Computed values

* Sc2GaN3 (P3m1): DFT (PBEsol) ρ 4.229 g cm⁻³, mean NN distance 2.022 Å, lattice parameter along the a axis 3.408 Å, lattice parameter c 15.74 Å, mean Sc-site bond distance (CN = 4) 2.068 Å
* trigonal ordered MoS1.25Se0.75 (P3m1): PBE+D3(BJ) heat of formation -0.88 eV per atom
* Ba2TiZrO6 (P4/mmm), on the lattice of Ba2HfZrO6: SevenNet-l3i5 (machine-learned potential) K_0 125 GPa
* rhombohedral Ca3SiGe5 (R3), biaxially strained by -2.4% in the (0001) plane: PBE+D3(BJ) density of states within about 0.2 eV of the Fermi energy 0.100 states/eV per atom, strain energy per atom 10.95 meV per atom, average in-plane stress (tensile positive) -3.408 GPa
* orthorhombic H2MnFeO4 (Pmc2_1), -0.5% uniaxial deformation along [010]: r2SCAN meta-GGA density of states within about 0.4 eV of the Fermi energy 0.228 states/eV per atom, spin polarization around the Fermi energy -100 %, largest on-site spin moment 3.991 μB, strain energy per atom 0.142 meV per atom, applied uniaxial stress (σ > 0 for tension) -0.745 GPa
* LiLaVAs2 (Pmmm), spins alternating (010) planes: DFT (PBEsol) ρ 6.025 g cm⁻³, mean NN distance 2.666 Å
* trigonal InAl4GaN6 (P3m1): DFT (PBEsol) calculated VBM–CBM gap 1.59 eV
* epsilon-dititanium nitride, biaxially strained by -0.5% in the (001) plane: DFT (PBE) cell volume per atom 12.3 Å3/atom; vs measured: unstrained Ti2N (P42/mnm): volume = 12.37 Å³/atom (diffraction)
* orthorhombic VNCl (Cmmm), at 6 GPa: DFT (PBE) cell volume per atom 13.2 Å3/atom
* TiSi2C3 (P3m1), -1.5% biaxial strain in the (0001) plane: HSE06 hybrid DFT calculated E_g (direct) 1.812 eV
* trigonal YGe2SbTe5 (P3m1): DFT (PBE) (remark: doubtful: it includes the strain energy of another functional's geometry) heat of formation -0.45 eV per atom
* monoclinic ordered Al2S1.5Se1.5 (P2/m), +1.5% uniaxial deformation along [100]: TASK m_e* 0.34 m_e
* orthorhombic Ga3AlP2As2 (Pmm2), +2% uniaxial deformation along [001]: DFT (PBE) strain energy per atom 2.246 meV per atom, applied uniaxial stress (σ > 0 for tension) 1.715 GPa
* TiCo2Ni (P4/mmm), -0.8% biaxial strain in the (100) plane: MACE-MPA-0 (machine-learned potential) cell volume per atom 11.7 Å3/atom
* Mo4S3Se5 (P3m1), P3m1 order with 10% unlike pairs: HSE06@PBE calculated VBM–CBM gap 1.07 eV
* cubic molybdenum (Fm-3m): DFT (PBE) cell volume per atom 16.0 Å3/atom; vs measured: Mo (Im-3m): volume = 15.58 Å³/atom (diffraction)